{"formula": "HfS3", "case": "sheet, on the lattice of TiS3", "xc": "DFT-PBEsol", "E_vac − E_VBM [eV]": 5.29}
{"formula": "hcp Ni", "sg": "P63/mmc", "case": "spins alternating (0001) planes", "xc": "DFT-PBEsol", "largest atomic spin magnetic moment [Bohr magnetons]": 0.155, "experimental value": "Ni (Fm-3m): ordered moment 0.6 μB (for Ni, reduced to saturation at 0 K)"}
{"formula": "RuO2", "sg": "P42/mnm, tetragonal", "case": "biaxial ε_∥ = +2%, (001) plane", "xc": "GFN1-xTB (tight binding)", "V/N [Å³ per atom]": 10.8, "experimental value": "unstrained RuO2 (P42/mnm): volume 10.45 Å³/atom (diffraction)"}
{"formula": "PbCsClBr2", "sg": "P4/mmm, tetragonal", "xc": "DFT (LDA)", "remark": "without LO-TO splitting", "highest Γ-point phonon frequency [cm-1]": 149}
{"formula": "cubic SnBaO3", "sg": "Pm-3m, cubic", "case": "at the lattice parameters of PbSnO3", "xc": "PET-OMAD-S (machine-learned potential)", "incompressibility [GPa]": 178, "experimental value": "SnBaO3 (cubic perovskite, Pm-3m): bulk modulus 176 GPa (powder, 300 K, high-pressure synchrotron x-ray diffraction)"}
{"formula": "FeBiO3", "sg": "R3c, rhombohedral", "case": "under an applied pressure of 5 GPa", "xc": "DFT-PBEsol", "arithmetic mean of the Voigt and Reuss shear moduli [GPa]": 44.71, "Young's modulus (Voigt–Reuss–Hill average) [GPa]": 121.4, "largest atomic spin magnetic moment [Bohr magnetons]": 3.319, "ν_VRH": 0.357, "polycrystalline P-wave velocity [km s⁻¹]": 4.746, "experimental value": "FeBiO3 (R3c): ordered moment 3.9 μB (for Fe, give or take 0.2, including the spin that spreads onto neighbouring oxygen, at 5 K, by inelastic neutron scattering, on a single crystal)"}
{"formula": "ordered ZrSe1.5S1.5", "case": "2D sheet, biaxially strained in plane by -1%", "xc": "DFT-PBE", "remark": "doubtful", "conduction band minimum below the vacuum level [eV]": 4.80}
{"formula": "ordered Hg0.25Cd0.75S0.5Se0.5", "sg": "P3m1, trigonal", "case": "biaxial ε_∥ = +3%, (0001) plane", "xc": "DFT-PBE", "V/N [Å³ per atom]": 29.0}
{"formula": "ordered HgTe0.25Se0.75", "sg": "P-43m, cubic", "case": "biaxial ε_∥ = +1%, (001) plane", "xc": "PET-OMat-S (machine-learned potential)", "strain energy [meV per atom]": 0.767, "mean in-plane normal stress in the tension-positive convention [GPa]": 0.380}
{"formula": "Ni2Pt3Fe", "sg": "Pmmm, orthorhombic", "case": "biaxial ε_∥ = +1%, (001) plane", "xc": "DFT-PBE", "V/N [Å³ per atom]": 13.8}
{"formula": "CrTiCs6O7", "sg": "Pc, monoclinic", "xc": "PBE+U", "formation energy from the elements [eV per atom]": -2.20}
{"formula": "CdLi2SiS4", "sg": "I-4, tetragonal", "case": "uniaxial strain ε = -2% along [001]", "xc": "DFT-PBE", "lattice parameter along the a axis [Å]": 5.698, "unit-cell parameter c [Å]": 10.44, "volumetric mass density [g/cc]": 2.769, "avg. NN distance r_NN [Å]": 2.279, "shortest center-to-vertex distance in the S coordination polyhedron [Å]": 2.148, "maximum distance from S to its first-shell neighbors [Å]": 2.547, "experimental value": "unstrained CdLi2SiS4 (orthorhombic, Pmn21): density 2.88 g/cm³ (X-ray density)"}
{"formula": "InAgCs2Br3Cl3", "sg": "Cmcm, orthorhombic", "xc": "PET-OMAD-S (machine-learned potential)", "isotropic aggregate V_S [km s⁻¹]": 1.592, "Debye temperature from elastic wave velocities [K]": 169.8}
{"formula": "pyrophanite (MnTiO3)", "sg": "R-3, rhombohedral", "xc": "DFT-PBEsol", "remark": "not the ground state", "largest atomic spin magnetic moment [Bohr magnetons]": 4.299, "experimental value": "ordered moment 4.55 μB (I, for Mn, neutron diffraction)"}
{"formula": "NbMo3C2N2", "sg": "Pmm2", "xc": "DFT-PBE", "remark": "doubtful: it includes the strain energy of another functional's geometry", "formation energy from the elements [eV per atom]": -0.48}
{"formula": "GaHgO2", "sg": "P4mm, tetragonal", "xc": "optB86b-vdW+U", "D(E) averaged from about 0.2 eV below to about 0.2 eV above E_F [states/eV per atom]": 0.372, "average Fermi velocity [10⁵ m/s]": 4.183}